Computed values

MgHgBeS3 (No. 44) by r2SCAN meta-GGA → crystallographic density Dx 4.433 g/cm³, avg. NN distance rNN 2.320 Å, length of lattice vector a 3.793 Å, b-axis lattice constant 3.821 Å, c 17.06 Å, mean bond length between the Be site and its 4 nearest neighbours 2.192 Å
TaAuNi2 (No. 139) by r2SCAN meta-GGA → crystallographic density Dx 14.99 g/cm³, avg. NN distance rNN 2.645 Å, length of lattice vector a 3.947 Å, c 7.043 Å, mean bond length between the Au site and its 12 nearest neighbours 2.694 Å
GaAlB2Sb4 (Cm) by r2SCAN meta-GGA → crystallographic density Dx 5.414 g/cm³, avg. NN distance rNN 2.383 Å, length of lattice vector a 13.27 Å, b-axis lattice constant 4.001 Å, c 7.091 Å, conventional unit cell angle β 99.38 °
Ca2ScIO6 (No. 146) by HSE06 hybrid DFT → crystallographic density Dx 4.372 g/cm³, avg. NN distance rNN 2.067 Å, length of lattice vector a 5.721 Å, c 13.99 Å, mean bond length between the Sc site and its 3 nearest neighbours 2.036 Å
ordered Cd0.5Hg0.25Zn0.25Se0.75S0.25 (No. 25) by HSE06 hybrid DFT → crystallographic density Dx 5.933 g/cm³, avg. NN distance rNN 2.529 Å, length of lattice vector a 4.194 Å, b-axis lattice constant 8.483 Å, c 5.977 Å, average distance from Se to its 4 nearest neighbors 2.621 Å
Na2RuClBr5 (No. 107) by DFT (PBEsol) → crystallographic density Dx 3.787 g/cm³, avg. NN distance rNN 2.560 Å, length of lattice vector a 7.147 Å, c 9.992 Å, mean bond length between the Na site and its 12 nearest neighbours 3.584 Å
Mn3Ga (No. 225) by r2SCAN meta-GGA (remark: not the ground state) → crystallographic density Dx 6.683 g/cm³, avg. NN distance rNN 2.665 Å, length of lattice vector a 6.154 Å, mean bond length between the Ga site and its 8 nearest neighbours 2.665 Å; vs lab value: Mn3Ga (D0_3, Fm-3m): a = 5.91 Å (cubic, out-of-plane parameter, film on V (001)); Mn3Ga (tetragonal, I4/mmm): density = 7184 kg/m³ (300 K, from X-ray cell)
Hf2TeSe4S2 (No. 5) by r2SCAN+rVV10 → crystallographic density Dx 6.274 g/cm³, avg. NN distance rNN 2.618 Å, length of lattice vector a 6.567 Å, b-axis lattice constant 11.40 Å, c 6.115 Å, conventional unit cell angle β 90.30 °
TaAlF6 (No. 225) by HSE06 hybrid DFT → crystallographic density Dx 2.781 g/cm³, avg. NN distance rNN 2.002 Å, length of lattice vector a 9.161 Å
YSc3Hf4Ag4 (No. 8) by r2SCAN meta-GGA → crystallographic density Dx 8.898 g/cm³, avg. NN distance rNN 2.993 Å, length of lattice vector a 6.520 Å, b-axis lattice constant 9.914 Å, c 8.074 Å, conventional unit cell angle β 101.7 °
TlPd5As (No. 123) by r2SCAN meta-GGA → crystallographic density Dx 11.66 g/cm³, avg. NN distance rNN 2.598 Å, length of lattice vector a 4.032 Å, c 7.110 Å, mean bond length between the Tl site and its 12 nearest neighbours 2.882 Å; vs lab value: a = 4.001, c = 7.043 Å (powder XRD)
ordered TaTe0.25Se1.75 (No. 156) by r2SCAN+D3(BJ) → crystallographic density Dx 8.530 g/cm³, avg. NN distance rNN 2.605 Å, length of lattice vector a 7.016 Å, c 6.413 Å, average distance from Se to its 3 nearest neighbors 2.592 Å, average distance from Te to its 3 nearest neighbors 2.781 Å
TlZnInI2Br4 (No. 5) by r2SCAN meta-GGA → crystallographic density Dx 4.972 g/cm³, avg. NN distance rNN 2.762 Å, length of lattice vector a 7.124 Å, b-axis lattice constant 12.05 Å, c 7.469 Å, conventional unit cell angle β 93.67 °
Sc3Pb (No. 194) by r2SCAN meta-GGA → crystallographic density Dx 6.038 g/cm³, avg. NN distance rNN 3.192 Å, length of lattice vector a 6.481 Å, c 5.173 Å, mean bond length between the Pb site and its 12 nearest neighbours 3.216 Å
TiV2Ga4 (No. 139) by r2SCAN meta-GGA → crystallographic density Dx 6.936 g/cm³, avg. NN distance rNN 2.568 Å, length of lattice vector a 6.328 Å, c 5.125 Å, mean bond length between the Ti site and its 4 nearest neighbours 2.676 Å
Y2PtNi (No. 123) by r2SCAN meta-GGA → crystallographic density Dx 8.877 g/cm³, avg. NN distance rNN 2.962 Å, length of lattice vector a 3.424 Å, c 6.886 Å, mean bond length between the Pt site and its 8 nearest neighbours 2.990 Å